rhombohedral Li<sub>2</sub>PtAl<sub>2</sub> [R-3m, rhombohedral]
functional: DFT (r2SCAN)
enthalpy of formation: -0.74 eV per atom

NiAs-type chromium monoantimonide
functional: r2SCAN+rVV10
mean atomic volume: 20.6 Å³/atom
experiment: volume 19.88 Å³/atom (diffraction)

cubic ThMn<sub>7</sub>Pt<sub>24</sub> [Pm-3m, cubic]
functional: DFT (r2SCAN)
density ρ: 17.77 g/cm^3
energy above the convex hull of competing phases: 32 meV atom⁻¹
cohesion energy: 5.72 eV per atom
electronic density of states at the Fermi level N(E<sub>F</sub>): 0.77 per eV per atom

monoclinic Y<sub>2</sub>MgSiO<sub>6</sub> [P2<sub>1</sub>/c, monoclinic], sodium at an interstitial site
functional: the study of a defect (r2SCAN, against HSE06's band edges, with one trapped carrier's self-interaction removed)
defect formation energy for a midgap Fermi level, minimized over the allowed atomic chemical potentials: 4.69 eV
interstitial incorporation energy of sodium from its elemental phase, with the Fermi level at the centre of the band gap: 4.21 eV

HgLi₂SnTe₄ [I4̄2m], Cuᵢ defect
functional: r2SCAN+rVV10
remark: with one Li atom pushed out of its site
volume change on inserting one Cu atom: 6.5 Å³

cubic Ba<sub>2</sub>BiMgO<sub>6</sub> [Fm-3m, cubic]
functional: r2SCAN+rVV10
enthalpy of formation: -2.26 eV per atom

zinc blende cadmium(II) sulfide [F-43m, cubic]
functional: DFT (r2SCAN)
enthalpy of formation: -0.81 eV per atom
experiment: formation enthalpy -147.6 kJ/mol, or -0.7651 eV/atom (powder, 298 K, oxide melt drop solution calorimetry)

Li2AgMn2SiTe6 [C2]
functional: DFT (r2SCAN)
density ρ: 4.68 g/cm^3
energy above the convex hull of competing phases: 54 meV atom⁻¹
cohesion energy: 3.06 eV per atom
electronic density of states at the Fermi level N(E<sub>F</sub>): 0.29 per eV per atom

rhombohedral HfTiCN [R3m, rhombohedral]
functional: DFT (PBEsol)
modulus of rigidity (G): 195 GPa
elastic modulus: 470 GPa

cubic ordered Mg<sub>0.9375</sub>Zn<sub>0.0625</sub>S [I-43m, cubic]
functional: r2SCAN, without spin-orbit coupling, over all directions
electron band mass: 0.28 m_0

monoclinic AgCuSb<sub>2</sub>S<sub>4</sub> [C2/c, monoclinic]
functional: r2SCAN+D4
magnetic moment: 0.00 μB/atom

ZrSn(BO3)2 [R-3]
functional: hybrid DFT (HSE06)
calculated energy gap: 4.59 eV

trigonal Sr<sub>9</sub>C<sub>28</sub>O<sub>6</sub> [P312, trigonal]
functional: r2SCAN+rVV10
interlayer sliding barrier: 0.85 meV/Å²
sliding energy barrier (higher value if there are two interlayer gaps): 0.85 meV/Å²

cubic V<sub>2</sub>WRu [Fm-3m, cubic]
functional: DFT (PBEsol)
bulk modulus B: 273 GPa

orthorhombic W<sub>2</sub>Mn<sub>4</sub>Si<sub>5</sub>(100) surface [Ibam, orthorhombic]
functional: DFT (r2SCAN)
remark: on (100), N next to Mn, H to Mn and W
NH<sub>3</sub> dissociation barrier starting from the gas-phase molecule at the r2SCAN level: 0.46 eV
kinetic barrier to dissociation of surface-bound NH<sub>3</sub> with the r2SCAN meta-GGA: 1.60 eV
TS energy for NH<sub>3</sub> bond scission calculated with the r2SCAN meta-GGA: 0.46 eV

hexagonal Fe<sub>9</sub>Ge<sub>2</sub>As [P6<sub>3</sub>/mmc, hexagonal]
functional: DFT (r2SCAN)
magnetic moment: 1.97 μB/atom

triclinic Ga<sub>7</sub>TcSi<sub>8</sub>O<sub>28</sub> [P1, triclinic]
functional: PBE0
remark: the magnetic order is undecided
maximum atomic magnetic moment μ<sub>max</sub>: 2.19 μ_B
spontaneous magnetization: 0.09 T

orthorhombic Nb<sub>6</sub>AgTe [Cmcm, orthorhombic]
functional: DFT (r2SCAN)
modulus of rigidity (G): 25 GPa
elastic modulus: 71 GPa

orthorhombic TaNbC [Pnma, orthorhombic]
functional: DFT (r2SCAN)
mean atomic volume: 13.9 Å³/atom

trigonal Ti<sub>2</sub>Mo<sub>6</sub>Al [P-3m1, trigonal]
functional: DFT (r2SCAN)
density ρ: 8.28 g/cm^3
energy above the convex hull of competing phases: 131 meV atom⁻¹
cohesion energy: 5.28 eV per atom
electronic density of states at the Fermi level N(E<sub>F</sub>): 0.92 per eV per atom

triclinic Nb<sub>3</sub>Te<sub>2</sub>Br<sub>4</sub> [P-1, triclinic]
functional: r2SCAN+D4
calculated lowest direct bandgap: 0.33 eV

hexagonal germanium oxide, silver at an interstitial site
functional: DFT (r2SCAN)
remark: may include the filling of a band
single-atom silver binding energy in the host: -3.11 eV

orthorhombic ScNbO<sub>4</sub> (scandium orthoniobate) [Cmcm, orthorhombic]
functional: DFT (r2SCAN)
modulus of rigidity (G): 41 GPa
elastic modulus: 104 GPa

Pt9Te7 [R3m]
functional: r2SCAN+rVV10
bulk modulus B: 98 GPa

S3O7 [P1]
functional: DFT (r2SCAN)
mean atomic volume: 17.1 Å³/atom

CdZnTe2 [R3m], (01-15) surface
functional: r2SCAN+rVV10
remark: may be polar
surface energy γ: 0.50 J/m²

rhombohedral Ti<sub>2</sub>PSe<sub>2</sub> [R-3m, rhombohedral]
functional: DFT (r2SCAN)
mean atomic volume: 19.9 Å³/atom

tetragonal Mg<sub>15</sub>Hf<sub>16</sub>OsN<sub>32</sub> [P-4m2, tetragonal]
functional: r2SCANh
magnetic moment: 0.00 μB/atom

NiZr2Te4 [Pm], no spin
functional: DFT (r2SCAN)
mean atomic volume: 29.7 Å³/atom

orthorhombic Be<sub>2</sub>GaGeSiN<sub>5</sub> [C222, orthorhombic]
functional: DFT (r2SCAN)
enthalpy of formation: -0.96 eV per atom

monoclinic Ti<sub>7</sub>Ta<sub>2</sub>Sn<sub>2</sub>C<sub>6</sub>As<sub>2</sub> [P2/m, monoclinic]
functional: DFT (r2SCAN)
modulus of rigidity (G): 112 GPa
elastic modulus: 277 GPa

monoclinic Ta<sub>2</sub>Te<sub>2</sub>O<sub>11</sub> [P2<sub>1</sub>/c, monoclinic]
functional: DFT (r2SCAN)
enthalpy of formation: -1.94 eV per atom